According to r²SCAN+rVV10, KGe3P3 (Pbam) has a mean surface energy of the equilibrium morphology of 0.57 J/m2, a relative area of the most exposed facet family in the Wulff construction of 37 %, an equilibrium morphology flatness of 1.44, an elongation of the crystal's equilibrium form of 1.19, a sphericity of the equilibrium crystal shape of 0.88 and an energy of formation for a particle 5 nanometres in size of -0.126 eV atom⁻¹.
According to DFT (r2SCAN), the (010) surface of Bi3Ni2CoO8 (Pmc21) has a surface energy γ of 0.62 J/m2.
According to DFT (r2SCAN), Cu2Pb5Sr2S8 (P-1) has a cell volume per atom of 24.9 Å³/atom.
According to DFT (r2SCAN), In2TeSe2 (R3m) has a magnetization M of 0.00 μB per atom.
According to DFT (r2SCAN), neutral V_Ni in Al6Ni9Si10 (Imm2) has a vacancy-induced change in total magnetic moment of 0.00 Bohr magnetons.
At the DFT (r2SCAN) level, Fe6Ta7 (R-3m) shows a magnetization M of 0.00 μB per atom.
At the HSE06, as a correction to r²SCAN+rVV10 level, the (101) surface of LiF2 (Pnnm) shows an ionization potential from the HSE06 hybrid functional of 10.47 eV and an electron affinity χ of the lowest-energy surface calculated with HSE06 of 6.42 eV.
At the DFT (r2SCAN) level, sulvanite-type copper tantalum sulfide shows a theoretical band gap Eg of 2.10 eV. As measured, it has a band gap of 2.75 eV (powder, optical measurement).
According to r²SCANh, Zn12Mg4AcNaN12 (R3) has a cell volume per atom of 11.8 Å³/atom.
According to DFT (r2SCAN), KLa6Hf10Se6S20 (C2/m) has a ΔHf of -2.01 eV atom⁻¹.
According to DFT (r2SCAN), Sn4CoMn (I422) has an elongation of the crystal's equilibrium form of 1, an equilibrium morphology flatness of 1.05, a relative area of the most exposed facet family in the Wulff construction of 46 %, a mean surface energy of the equilibrium morphology of 0.65 J/m2, an energy of formation for a particle 5 nanometres in size of 0.164 eV atom⁻¹ and a sphericity of the equilibrium crystal shape of 0.93.
According to DFT (r2SCAN), Pt5Rh (P-3m1) has a B0 of 274 GPa.
According to DFT (r2SCAN), Hf7RbN8 (P-6m2) has a shear modulus G of 122 GPa and an E-modulus of 306 GPa.
At the DFT (r2SCAN) level, WN2 (tungsten dinitride) (P-6m2) shows a cell volume per atom of 9.5 Å³/atom. Experimentally, WN2 (R-3m) has a volume of 13.18 Å³/atom (diffraction).
At the DFT (r2SCAN) level, Al12Rh16CsAs4 (P4/mmm) shows a cell volume per atom of 17.0 Å³/atom.
At the r²SCAN+rVV10 level, Ga4Be4SbAs3Te4 (P222_1) shows a ΔHf of -0.39 eV atom⁻¹.
At the hybrid DFT (HSE06) level, Bi2SbO6 (C2/c) shows a cell volume per atom of 13.6 Å³/atom.
According to DFT (r2SCAN), ReW5NaAsTe7 (P1) has a B0 of 45 GPa.
At the DFT (r2SCAN) level, the (11-20) surface of HfZnN2 (P3m1) (remark: on (11−20), C next to Hf and Zn, H to N) shows a r2SCAN dissociative adsorption energy of CH4 (adjacent fragments) of -0.71 eV.
At the DFT (r2SCAN) level, La2Sr2O5 (R-3m) (remark: without LO-TO splitting) shows a top zone-centre optical mode of 481 cm^-1.
At the r²SCAN+U level, CrCdBa2O6 (Fm-3m) shows a magnetization M of 0.00 μB per atom.
At the RPBE level, the (101) surface of NiZrSi (Pnma) (remark: on (101), next to Ni and Zr) shows a dissociative adsorption barrier of gas-phase N2 (RPBE) of 0.40 eV.
At the DFT (r2SCAN) level, β-digallium triselenide (Cc) shows a magnetization M of 0.00 μB per atom.
According to hybrid DFT (HSE06), Rb2TiO4H2 (C2/c) has a ΔHf of -2.01 eV atom⁻¹.
According to DFT (r2SCAN), GaVOs2 (Fm-3m) has a magnetization M of 0.00 μB per atom.
According to DFT (r2SCAN), MgTi6C3O6 (P-31m) has a cell volume per atom of 10.8 Å³/atom.
According to SCAN, AcBaSiO3N (Pnma) has a ΔHf of -2.90 eV atom⁻¹.
At the r²SCAN+rVV10 level, Ga2Te3 (Cc) shows a shear modulus G of 20 GPa and an E-modulus of 49 GPa.
According to DFT (r2SCAN), the (201) surface of Ba2ZnGe2OS6 (P-421m) has a surface energy γ of 0.49 J/m2.
At the evGW0 level, MgZnTe2 (I-42d) shows a theoretical band gap Eg of 3.62 eV.
According to DFT (r2SCAN), HfMgN2 (R-3m) has a density of 8.55 g/cm^3, an energy above the lowest-energy combination of other phases of 13 meV per atom and a cohesive energy of 6.08 eV atom⁻¹.
According to DFT (r2SCAN), Hf2ZnGa3 (Cmmm) has a magnetization M of 0.00 μB per atom.